DFT results

NiAs-type niobium monosulfide (space group P6₃/mmc) (uniaxial strain ε = +1% along [11̄00]) was studied in mBEEF, where its theoretical band-gap energy equals 0.00 eV.
Within r2SCAN50, SrIn2I4 (space group C2/m) is found to have a theoretical band-gap energy of 4.81 eV.
Within r2SCAN0, CsYIn2Br6 (space group R3) is found to have a theoretical band-gap energy of 4.44 eV.
Experiment gives unstrained CdS (hexagonal, P63mc) a band gap of 2.42 eV. rock-salt CdS (space group Fm-3m) (-1% uniaxial strain along [111]) was studied in PBE0, where its theoretical band-gap energy equals 1.48 eV.
Within PBEsol, Cs₂MoO₂S₂ (space group C2/c) (-3.6% (001) biaxial strain, out-of-plane dimension fixed) is found to have a theoretical band-gap energy of 2.25 eV.
Experimentally, CdIn2Te4 (I-4) has a band gap of 1.27 eV (optical absorption). Within MS2, CdIn₂Te₄ (cadmium indium telluride) (space group I4/m) is found to have a theoretical band-gap energy of 0.86 eV.
Within HSE06, Ga₂S₂Te (space group Cc) (uniaxial strain ε = +3% along [100]) is found to have a theoretical band-gap energy of 2.67 eV.
Br₃CaIK₂ (space group Cm) (uniaxial strain ε = +1% along [010]) was studied in DD-RSH-CAM, where its theoretical band-gap energy equals 6.20 eV.
Within r2SCAN, Hg₂Mg₂S₅Zn (space group R3m) (biaxially strained by -1.5% in the (112̄0) plane) is found to have a theoretical band-gap energy of 0.91 eV.
As measured, HfZr2 (phase not stated) has a band gap of 0 eV (a metal, no gap). Within r2SCAN+rVV10, HfZr₂ (space group P6̄2m) is found to have a theoretical band-gap energy of 0.00 eV.
NiPd₂Sc₃ (space group P4/mmm) (uniaxial strain ε = -2% along [110]) was studied in r2SCAN+SOC, where its theoretical band-gap energy equals 0.00 eV.
GeSi2C3 (space group Cm) (+1% biaxial strain in the (001) plane) was studied in PBEsol, where its theoretical band-gap energy equals 0.39 eV.
Within AM05, Bi₂Cs₂O₅ (space group P1) is found to have a theoretical band-gap energy of 1.56 eV.
CuMoPt (space group I4mm) was studied in HSE06, where its theoretical band-gap energy equals 0.00 eV.
Cs2MgGeCl6 (space group Fm-3m) (on the lattice of Cs2CdGeCl6) was studied in PBEsol, where its theoretical band-gap energy equals 2.99 eV.
Within r2SCAN, Pd2AuZn3 (space group P4/mmm) (+1.5% biaxial strain in the (001) plane, other dimensions held) is found to have a theoretical band-gap energy of 0.00 eV.